First-principles data

At the MACE-MPA-0 (machine-learned potential) level, a neutral C interstitial in 2H-SiC (P63mc) (36-atom cell, C-rich) shows an E_f of 4.68 eV.
Measurements on bulk SiO2 (P42/mnm) find an optical gap of 8.75 eV (single crystal, 290 K, optical absorption threshold). According to HSE06@PBE, the (0001) surface of α-quartz SiO2 (P3221) (12.7 Å film) has a calculated minimum vertical band gap of 5.785 eV.
According to PBE+D3(BJ), Cu₂Al₃ (C2/m, #12) (remark: doubtful: it includes the strain energy of another functional's geometry) has a formation energy per atom of -0.11 eV per atom.
According to vdW-DF-cx, a TiMoGe₂Si₂(100) slab (C2, #5) (8.4 Å thick) (remark: doubtful: it includes the strain energy of another functional's geometry) has a surface energy σ of 1.85 J m⁻².
According to GGA-PBE, a Mg₃Zn₂O₅(100) slab (C2/m, #12) (12.8 Å thick) (remark: doubtful: the gap is so narrow that the bands may be crossed or inverted) has a calculated E_gap of 0.13 eV.
At the PET-OMat-S (machine-learned potential) level, HfZr₃N₄ (Pmmm, #47) shows a compression modulus of 240 GPa.
According to SCAN, neutral antisite Ge on the Si sublattice (GeSi) in GeSiO₄ (P2₁/c, #14) (36-atom cell, chemical potentials of the pure elements) (remark: doubtful: it includes the strain energy of another functional's geometry) has an E_f of 3.13 eV.
According to HSE06@PBE, the (10-10) surface of Cs2ZrF6 (P-3m1) (21.4 Å film) has an ionisation energy of 9.05 eV.
According to GGA-PBE, a fergusonite LaNbO₄(010) slab (17.1 Å thick) has an E_vac − E_CBM of 3.20 eV.
According to GGA-PBE, Ti₂Co₂SbAs (P4̄m2, #115) (remark: doubtful) has an average electronic part of the relative permittivity of 20.21 and a long-wavelength index of refraction (isotropic average) of 4.495.
According to GGA-PBE, a B20 FeSi(001) slab (8.8 Å thick) (remark: doubtful) has an electron work function of 4.55 eV.
According to GGA-PBEsol, GdCo5 (P6/mmm) (remark: not the ground state) has a near-Fermi-level density of states (DOS, window half-width ≈ 0.4 eV) of 1.485 states/eV per atom, a spin polarisation of the electronic states near the Fermi level of -64.93 % and a largest single-site spin moment (m_max) of 6.763 Bohr magnetons.